Computed values

Fe2Au7Cu19 [P4mm, #99] by PBE → magnetization M 0.2 μ_B/atom
HfTiZr2O8 [I-42m], +1.5% biaxial strain in the (110) plane by PBE → V/N 11 Å3/atom
CSi2O6 [C222, #21] by r2SCAN → CBM effective mass 0.54 m_0
hafnium ditelluride (HfTe2) [P-3m1, #164], (0001)-plane biaxial strain: +1% by PBE+D3(BJ) → cell length a 3.927 Å, lattice parameter c 6.539 Å, D_calc 8.245 g/cm³, mean nearest-neighbour distance 2.879 Å, minimum first-shell coordination distance d_min of Te 2.879 Å, largest Te–ligand distance in the first coordination shell 2.879 Å [lab value: unstrained HfTe2 (octahedral, P-3m1): a = 3.949, c = 6.651 Å (metal-rich sample)]
half-Heusler YNiBi [F-43m, #216], (001)-plane biaxial strain: -3% by PET-OMAD-S (machine-learned potential) → V/N 21 Å3/atom
NaFeAs [P4/nmm], +2% uniaxial strain along [001] by r2SCAN (remark: doubtful; without LO-TO splitting) → top zone-centre optical mode 307 1/cm [lab value: unstrained NaFeAs (P4/nmm): highest zone-centre phonon = 281 cm⁻¹ (single crystal, polarised Raman scattering)]
Cs2Rb2Cl3Br [P4mm, #99], (100)-plane biaxial strain: -0.8% by PBE → lattice parameter c 8.262 Å, D_calc 3.634 g/cm³, mean nearest-neighbour distance 3.538 Å, minimum first-shell coordination distance d_min of Cl 3.499 Å, largest Cl–ligand distance in the first coordination shell 4.297 Å, out-of-plane strain normal to (100) 0.680 %
Ta2MoCN2 [Amm2, #38] by PET-OMAD-S (machine-learned potential) → V/N 11 Å3/atom
Pt3VO4F3 [R3, #146] by r2SCAN → maximum spin magnetic moment on a single atom 0.000 Bohr magnetons
Re3Fe3Pt2 [Amm2, #38] by PET-OMat-S (machine-learned potential) → formation energy from the elements -0.1 eV/atom
InGaO3 [P6_3/mmc, #194] by SevenNet-l3i5 (machine-learned potential) → V/N 12 Å3/atom [lab value: volume = 11.42 Å³/atom (diffraction)]
Sc4InAl3N8 [C2/m, #12] by PET-OMat-S (machine-learned potential) → lowest ω_opt(Γ) (< 0 if imaginary) 100.7 1/cm